DFT results

At the DFT (r2SCAN) level, Cu3NiAl4 in P4/mmm shows a K_0 of 147 GPa.
At the BEEF-vdW level, S_N (site 4 of 4) in Zr8N7 in C2/m (1-in-14 replacement) shows a N(E) within ~0.4 eV of E_F of 0.392 states/eV per atom.
According to DFT (r2SCAN), a slab model of the (110) surface of Sr2Au2Bi (≈14-Å-thick layer with the outermost Sr substituted by Ba, indices in the ordered crystal's lattice basis) has a N(E) within ~0.2 eV of E_F of 0.318 states/eV per atom.
According to HISS, KCdCO3F in P-6c2 has a theoretical widest band gap in the vicinity of the Fermi level of 5.918 eV and a theoretical occupied-unoccupied gap of 5.918 eV. As measured, KCdCO3F (P-6m2) has an optical gap of 5.11 eV (powder, diffuse reflectance).
According to PBEsol+DMFT, Fe3Si4 in C2/m has a largest local d moment surviving at long times in the paramagnet of 0.500 Bohr magnetons, a highest instantaneous on-site magnetic moment of the d electrons of 1.717 Bohr magnetons and a quasiparticle mass enhancement 1/Z of 1.525.
At the HSE03 level, Ga_i[0] in Y6GaAs2Se3 in C2/m (36-atom supercell) shows a N(E) within ~0.4 eV of E_F of 0.289 states/eV per atom.
According to DFT (PBEsol), B substituting for Si (site 3 of 5) in Sn3Ge4Si5 in Pm (1 in 10) has a N(E) within ~0.4 eV of E_F of 0.144 states/eV per atom.
At the SCAN+rVV10 level, HfCoAl(10-10) in P-62m (17.7 Å thick layer) shows a theoretical band-gap energy of 0.00 eV.
At the DFT (r2SCAN) level, N_O (site 1 of 4) in α-copper diarsenate (1-in-28 replacement) (remark: not the ground state) shows a substitution energy E_sub of 4.26 eV.
According to DFT (PBEsol), Pb8Te in I4/mmm has a N(E) within ~0.2 eV of E_F of 0.575 states/eV per atom, a Voigt–Reuss–Hill shear modulus of 5.67 GPa, a Young's modulus (Voigt–Reuss–Hill average) of 16.37 GPa, an elastic constant C11 of 65.90 GPa, an elastic constant C12 of 35.31 GPa and an elastic constant C13 of 42.65 GPa.
At the DFT (r2SCAN) level, SrCuGaN in P4/nmm shows a V/N of 17.2 Å³/atom.
According to DFT (LDA), a neutral Mg vacancy (site 2 of 2) in Mg2GeO4 in R-3 (42-atom cell, from the pure elements) (remark: doubtful: it includes the strain energy of another functional's geometry) has a formation energy of 8.62 eV.
According to r2SCAN+rVV10, S substituting for Se (6-fold site) in a sheet of Bi2Se2Te (1 in 14) has a theoretical widest band gap in the vicinity of the Fermi level of 1.223 eV and a theoretical occupied-unoccupied gap of 1.223 eV.
At the sX-LDA level, rinneite (K3NaFeCl6) (remark: doubtful: the cell's symmetry or starting geometry may have kept it from a lower structure) shows a theoretical widest band gap in the vicinity of the Fermi level of 3.722 eV and a theoretical occupied-unoccupied gap of 3.722 eV.
At the DFT (PBEsol) level, ordered In0.5Ga0.5Sb(110) in Pmn21 (8.7 Å thick layer) shows a surface energy γ of 0.57 J/m².
At the r2SCAN+SOC level, ordered LaGa0.5Al2.5(010) in Amm2 (13.2 Å thick layer) shows a work function Φ of 3.43 eV.
At the optB86b-vdW level, Si_Ge in TiCu2Ge in P4/mmm (dopant: Si, 25%) shows a N(E) within ~0.4 eV of E_F of 0.577 states/eV per atom.
According to hybrid DFT (HSE06), Vac_In[0] (site 2 of 2) in InGaAlSb3 in Pm (48-atom supercell) has a theoretical widest band gap in the vicinity of the Fermi level of 0.541 eV and a theoretical occupied-unoccupied gap of 0.000 eV.
At the r2SCAN50 level, CsAuZnTe2 in Cmme shows a theoretical widest band gap in the vicinity of the Fermi level of 4.413 eV and a theoretical occupied-unoccupied gap of 4.413 eV.
At the rMS-RPBEl level, Ti3FeAl3Si2 in P31m shows a N(E) within ~0.4 eV of E_F of 0.697 states/eV per atom.
According to HISS, half-Heusler HfRuSb(110) (17.7 Å thick layer) has a N(E) within ~0.2 eV of E_F of 0.710 states/eV per atom.
At the HSE12s level, SrCaAu2Sn2(11-20) in P-3m1 (4.8 Å thick layer) shows a N(E) within ~0.2 eV of E_F of 0.321 states/eV per atom.
At the hybrid DFT (HSE06) level, TaCoNi2(100) in I-4m2 (3.6 Å thick layer) shows a N(E) within ~0.2 eV of E_F of 0.543 states/eV per atom.
At the DFT (PBEsol) level, ErCuPb(10-10) in P63mc (3.9 Å thick layer) shows a work function Φ of 4.02 eV.
According to HISS, ordered Mg0.5Hg0.5Te(110) in I-42d (6.8 Å thick layer) (remark: doubtful: it includes the strain energy of another functional's geometry) has a surface energy γ of 0.28 J/m².
According to hybrid DFT (HSE06), a neutral Te vacancy (site 2 of 5) in a sheet of HfTe5 (30-atom cell, Hf-rich) has a formation energy of -0.33 eV.
At the DFT (r2SCAN) level, Ni5Ge in Cmmm shows a N(E) within ~0.2 eV of E_F of 0.862 states/eV per atom, a DOS spin polarization near E_F of -55.19 % and a largest single-site spin moment (m_max) of 0.458 Bohr magnetons.
According to DFT (PBEsol), Sc2PdSi2(100) in P4/mbm (12.6 Å thick layer) has a surface energy γ of 1.80 J/m².
At the DFT (r2SCAN) level, Br_Te in PdTeI in P42/mmc (1-in-8 replacement) shows a substitution energy E_sub of 0.09 eV.
At the DFT (r2SCAN) level, a neutral La-on-Sb antisite in Na2LaSbTe4 in P2/m (32-atom cell, from the pure elements) shows a formation energy of -4.65 eV.
At the DFT (PBEsol) level, Cd_Mo (4-fold site) in beta′-molybdic anhydride (1-in-8 replacement) (remark: doubtful: the moment doesn't fit the electron count, so bands are partly filled on this k-mesh) shows a total spin magnetic moment of the cell of 3.784 Bohr magnetons and a largest single-site spin moment (m_max) of 0.966 Bohr magnetons.
According to hybrid DFT (HSE06), Nb_Zn in spinel zinc gallium oxide in Fd-3m (1-in-4 replacement) (remark: doubtful: the moment doesn't fit the electron count, so bands are partly filled on this k-mesh) has a theoretical widest band gap in the vicinity of the Fermi level of 3.349 eV, a theoretical occupied-unoccupied gap of 0.000 eV, a total spin magnetic moment of the cell of 2.25 Bohr magnetons and a largest single-site spin moment (m_max) of 1.629 Bohr magnetons.